DFT results

1. orthorhombic Al1 As2 In2 P1 [Imm2, orthorhombic]: r2SCAN volume 25 A^3/atom
2. tetragonal ordered Cs0.5Rb0.5H [P4/mmm, tetragonal]: r2SCAN volume 25 A^3/atom
3. tetragonal As1 Ga4 P2 Sb1 [I-4, tetragonal], +0.8% biaxial strain in the (110) plane: GFN1-xTB (tight binding) volume 25 A^3/atom
4. monoclinic ordered Cd0.75Zn0.25Te [Cm, monoclinic], -1.5% biaxial strain in the (001) plane: r2SCAN volume 33 A^3/atom
5. rhombohedral Cu1 Ir1 Lu4 Zn2 [R-3m, rhombohedral]: r2SCAN volume 20 A^3/atom
6. rhombohedral Al2 N1 P1 [R3m, rhombohedral]: PBEsol volume 15 A^3/atom
7. tetragonal C1 N3 Nb2 Ru2 [I4/mmm, tetragonal], at 10 GPa: PBEsol volume 10 A^3/atom
8. orthorhombic titanium orthosilicate (TiSiO4) [Pmma, orthorhombic], +0.75% biaxial strain in the (001) plane: vdW-DF-cx volume 21 A^3/atom
9. triclinic O7 Rb1 S2 V1 [P1, triclinic]: PBE+U volume 16 A^3/atom
10. trigonal Ga1 In3 Se2 Te2 [P3m1, trigonal], -0.8% biaxial strain in the (0001) plane: PBE+D3(BJ) volume 30 A^3/atom
11. trigonal Al1 As1 In2 P2 [P3m1, trigonal], at 2 GPa: PBE+D4 volume 24 A^3/atom
12. B2 rhodium aluminide [Pm-3m, cubic]: r2SCAN volume 13 A^3/atom
13. CuAu-ordered GaP0.5As0.5: GFN1-xTB (tight binding) volume 23 A^3/atom
14. rhombohedral manganous carbonate (MnCO3) [R-3c, rhombohedral], at 5 GPa: MACE-MPA-0 (machine-learned potential) volume 10 A^3/atom [experimental value: MnCO3 (R-3c) at ambient pressure: volume = 10.29 Å³/atom (295 K, diffraction)]
15. trigonal As1 In3 P2 [P3m1, trigonal], +0.75% biaxial strain in the (0001) plane: LDA volume 26 A^3/atom
16. Co3NiSi8 [Pm-3m]: GFN1-xTB (tight binding) volume 14 A^3/atom